trigonal FrKNaBi (P-3m1) by r2SCAN => bulk modulus B0 11 GPa
TaV3O8 (R-3) by TM => calculated VBM–CBM gap 0.00 eV
MnCoPd2Ni2 (P2/m), +0.75% uniaxial strain along [010] by HISS (remark: doubtful: the cell isn't fully relaxed) => calculated VBM–CBM gap 0.00 eV
orthorhombic Ca2RuO4 (Cmce), at p = 12 GPa by r2SCAN => a-axis lattice constant 12.34 angstrom, unit-cell edge length b 5.150 angstrom, lattice parameter c 5.152 angstrom, ρ_calc 4.976 g/cm^3, average nearest-neighbor distance ⟨dNN⟩ 2.030 angstrom, shortest O–neighbor distance in the first coordination shell 1.896 angstrom
hexagonal TiAu2 (P6/mmm) by r2SCAN => lowest zone-center optical phonon frequency (negative if imaginary) 37.35 cm^-1
tetragonal BaAg2AlS4 (I-42m) by HISS => mean atomic volume 22.8 Å³ per atom
AlB2-type MgB2 (P6/mmm) by r2SCAN => D(E) averaged from about 0.2 eV below to about 0.2 eV above EF 0.217 states/eV per atom, average band velocity magnitude at EF 8.820 10⁵ m/s
YPdSn2 (P4/nmm) by optPBE-vdW (remark: doubtful: it includes the strain energy of another functional's geometry) => formation energy per atom -0.66 eV per atom
Mg5FeNi2O8 (P4/mmm) by PBEsol (remark: not the ground state) => transverse elastic wave velocity in the polycrystal 4.459 km/s, Debye temperature from elastic constants 701.8 K
Ga3AlPSb3 (Pmm2) by PBEsol => mean atomic volume 26.3 Å³ per atom
monoclinic SbIn3S4Te2 (Cm) by PBEsol => formation energy per atom -0.32 eV per atom
monoclinic C26H10F4S4 (P2_1/c), at p = 2 GPa by r2SCAN+D3(BJ) (remark: without LO-TO splitting) => highest-frequency Γ mode without LO–TO splitting 3266 cm^-1
tetragonal MoFe2Ni5 (I4/mmm) by PBEsol (remark: doubtful) => lowest zone-center optical phonon frequency (negative if imaginary) 96.96 cm^-1
Au3Mg (I4/mmm), -1% uniaxial strain along [001] by r2SCAN => D(E) averaged from about 0.2 eV below to about 0.2 eV above EF 0.277 states/eV per atom, average band velocity magnitude at EF 12.46 10⁵ m/s, total energy per atom referenced to zero strain 0.299 meV per atom, uniaxial stress (+ tensile, − compressive) -0.553 GPa
Hf2Ge (I4/mcm), +0.8% biaxial strain in the (110) plane by r2SCAN+SOC => calculated VBM–CBM gap 0.00 eV [expt.: unstrained Hf2Ge (I4/mcm): band gap = 0 eV (metallic, no gap)]
orthorhombic Pt5Ga3 (Pbam) by r2SCAN => bulk modulus B0 202 GPa